DFT results

Calculations on orthorhombic Fe1 Nb1 Ta1 [Imma] with SG4 yield a volume per atom of 15.2 Å³ per atom.
With PBEsol, we obtain for orthorhombic Mo1 Ni2 Pt1 [Pmm2] a volume per atom of 12.8 Å³ per atom.
With PET-MAD-S 1.6 (machine-learned potential), we obtain for hexagonal yttrium fluoroselenide (YSeF) [P63mc] a volume per atom of 20.9 Å³ per atom. When YSeF (Pnma) is measured, the volume is 21.28 Å³/atom (diffraction).
With r2SCAN, we obtain for tetragonal Ag1 Cu1 Sn1 Te4 Zn1 [I-4] a volume per atom of 30.4 Å³ per atom.
Calculations on tetragonal Al2 Ga1 In1 N4 [I-42m] with mBEEF yield a volume per atom of 11.7 Å³ per atom.
Calculations on K2NiF4-type dicalcium silicate with BEEF-vdW yield a volume per atom of 11.0 Å³ per atom. Experimentally, Ca2SiO4 (P21/c) has a volume of 12.37 Å³/atom (diffraction).
With HSE06, we obtain for Y3Pd2Zn [P4/mmm] a volume per atom of 22.0 Å³ per atom.
With MACE-MPA-0 (machine-learned potential), we obtain for YFe2GeSi [I4mm] (-0.75% biaxial strain in the (001) plane) a volume per atom of 15.3 Å³ per atom.
Calculations on rhombohedral Hg1 In1 P1 Se1 [R3m] with PET-OMat-S (machine-learned potential) yield a volume per atom of 28.4 Å³ per atom.
With PBEsol, we obtain for monoclinic Ga1 Sr1 [C2/m] a volume per atom of 33.0 Å³ per atom.
Calculations on trigonal Ga2 Mg2 S5 [P-3m1] with PET-OMAD-S+D3(BJ) (machine-learned potential) yield a volume per atom of 19.0 Å³ per atom.
With PET-OMAD-S (machine-learned potential), we obtain for NaCuC2 [P4/mmm] (+1% biaxial strain in the (110) plane) a volume per atom of 17.2 Å³ per atom.
Calculations on GaB2N2Sb [P3m1] with rVV10 yield a volume per atom of 13.2 Å³ per atom.
Calculations on tetragonal Al1 Ga1 Ge2 Ta8 [P422] with HSE06 yield a volume per atom of 16.8 Å³ per atom.
Calculations on tetragonal Ag1 Cu1 V3 [I4mm] with MS-B86bl yield a volume per atom of 13.7 Å³ per atom.
Calculations on orthorhombic Ca1 O6 Pb1 Zr2 [Imm2] with PBEsol yield a volume per atom of 13.4 Å³ per atom.